Formula & Space group & System & Theory & Remark & Result & experiment \\
\hline
CsSnO$_6$I & P312 & - & mBEEF & - & E$_{form}$ -1.3 eV/atom & - \\
HfZrSe$_2$Te$_2$ & C2/m & - & rVV10 & without LO-TO splitting & highest optical phonon frequency at Γ 213 cm⁻¹ & - \\
TiNH & F-43m & [001], [110] shear strain component = +1.5% & DFT-LDA & without LO-TO splitting & highest optical phonon frequency at Γ 1204 cm⁻¹ & - \\
GaBNAs & Amm2 & - & AK13 & - & conduction-band effective mass 0.61 m_e & - \\
SbAsN$_6$ & R3 & under uniaxial strain of +1.5% in the [11-20] direction, other dimensions fixed & PET-OMAD-S (machine-learned potential) & - & strain energy 0.842 meV/atom; uniaxial stress (+ tensile, − compressive) 1.535 GPa & - \\
Y$_3$Sc$_2$In$_2$N$_7$ & I4/mmm & - & HSE06 hybrid DFT & - & E$_{form}$ -1.2 eV/atom & - \\
Au$_2$CdPbS$_2$Se$_2$ & Fmm2 & lattice fixed to that of Ag$_2$CdPbS$_2$Se$_2$ & DFT (PBEsol) & - & D(E) averaged from about 0.2 eV below to about 0.2 eV above E$_F$ 0.441 states/eV per atom & - \\
brookite TiO$_2$ & Pbca & under uniaxial strain of +1.6% in the [001] direction & r2SCAN meta-GGA & - & lowest zone-center optical phonon frequency (negative if imaginary) 118.1 cm⁻¹; average high-frequency dielectric constant 6.331; directionally averaged long-wavelength refractive index 2.516 & unstrained TiO2 (brookite, Pbca): refractive index 2.59; unstrained TiO2 (rutile, P42/mnm): electronic permittivity 7 (single crystal, direction not clearly stated) \\
Ca$_2$FeH$_6$ & Fm-3m & - & DFT (PBEsol) & - & conduction-band effective mass 0.97 m_e & - \\
LaSc$_2$In$_3$ & P4/mmm & lattice fixed to that of LaY$_2$In$_3$ & PBEsol+SOC & - & D(E) averaged from about 0.2 eV below to about 0.2 eV above E$_F$ 0.726 states/eV per atom & - \\
W$_2$GaP & P4mm & - & SOGGA11 & without LO-TO splitting & highest optical phonon frequency at Γ 293 cm⁻¹ & - \\
alpha-ZnP$_2$ & - & under biaxial strain of +3% in the (001) plane & r2SCAN meta-GGA & - & static dielectric constant ε$_0$ 10 & unstrained ZnP2 (P21/c): static permittivity 9.1 (along a) \\
Ba$_4$Sn$_2$SeS$_7$ & P1 & - & HSE06 hybrid DFT & - & conduction-band effective mass 0.46 m_e & - \\
Na$_2$LaO$_6$I & R-3 & under biaxial strain of -1% in the (11-20) plane & r2SCAN meta-GGA & - & c-axis length 13.96 Å; volumetric mass density 4.959 g/cm3; average nearest-neighbor distance 2.020 Å; shortest La–X distance (X in the first shell) 2.368 Å; longest La bond length in the first coordination shell 2.391 Å; out-of-plane strain ε$_⊥$ for the (11-20) orientation 0.733 % & - \\
BeMn$_3$Te$_4$ & P3m1 & - & DFT (PBEsol) & not the ground state & magnetic moment per atom 1.8 μB/atom & - \\
RbHS & Cmcm & at 3 GPa, started as Cmcm & r2SCAN meta-GGA & - & cell length a 4.966 Å; cell length b 6.139 Å; c-axis length 8.488 Å; volumetric mass density 3.043 g/cm3; average nearest-neighbor distance 1.934 Å; smallest separation between any rubidium atom and another atom 3.114 Å & - \\
CsKTe & R-3m & - & MACE-MPA-0 (machine-learned potential) & - & V/N 52 A^3/atom & - \\
zinc blende HgSe & F-43m & under biaxial strain of -1% in the (110) plane & BEEF-vdW & - & V/N 32 A^3/atom & unstrained HgSe (F-43m): volume 28.07 Å³/atom (diffraction) \\
MgLa2ZrO6 & R-3 & - & HSE06 hybrid DFT & - & lowest zone-center optical phonon frequency (negative if imaginary) -46.06 cm⁻¹ & - \\
CuGa$_3$As$_2$Se$_2$ & P-4m2 & at a pressure of 1.5 GPa & DFT-LDA & - & V/N 21 A^3/atom & - \\
WRuCu$_2$ & I-4m2 & - & revTPSS & doubtful: it includes the strain energy of another functional's geometry & E$_{form}$ 0.2 eV/atom & - \\
Co$_9$Ni$_2$Ir & P-62m & - & r2SCAN meta-GGA & - & V/N 11 A^3/atom & - \\
Mg$_3$Be$_2$CdTe$_6$ & Cm & - & r2SCAN meta-GGA & - & static dielectric constant ε$_0$ 8 & - \\
NiCu & P-6m2 & on the lattice of PdCu & HSE06 hybrid DFT & - & D(E) averaged from about 0.2 eV below to about 0.2 eV above E$_F$ 0.413 states/eV per atom; spin polarisation near the Fermi level -43.71 %; maximum spin magnetic moment on a single atom 0.796 μ_B & - \\
Ta$_2$Zr$_3$VN$_6$ & P-6m2 & - & HSE06 hybrid DFT & - & calculated bandgap energy 0.0 eV & - \\
Pb$_2$TeSe$_6$ & C2/m & - & r2SCAN meta-GGA & doubtful & D(E) averaged from about 0.4 eV below to about 0.4 eV above E$_F$ 0.225 states/eV per atom & - \\
TaV$_3$Rh$_4$ & I4/mmm & - & DFT (PBEsol) & - & calculated bandgap energy 0.0 eV & - \\
Ag2GaBTeSe3 & P1 & - & DFT (PBEsol) & - & volumetric mass density 6.127 g/cm3; average nearest-neighbor distance 2.273 Å; cell length a 5.753 Å; cell length b 5.986 Å; c-axis length 6.550 Å; average distance between each Se atom and its closest neighbour 2.067 Å & - \\
La$_6$AsP$_3$Se$_2$ & C2 & under biaxial strain of +2.4% in the (100) plane & HSE06 hybrid DFT & - & calculated bandgap energy 0.0 eV & - \\
Sc2InGaO6 & P-3m1 & - & RS-DDH & - & calculated bandgap energy 4.1 eV & - \\
KMg$_4$P$_3$ & R-3m & - & r2SCAN+D3(BJ) & - & static dielectric constant ε$_0$ 11 & - \\
Mg$_2$Si$_2$P$_2$SbAs & P1 & - & PBEsol+SOC & - & hole eff. mass (directional harmonic avg.) 0.253 m_e & - \\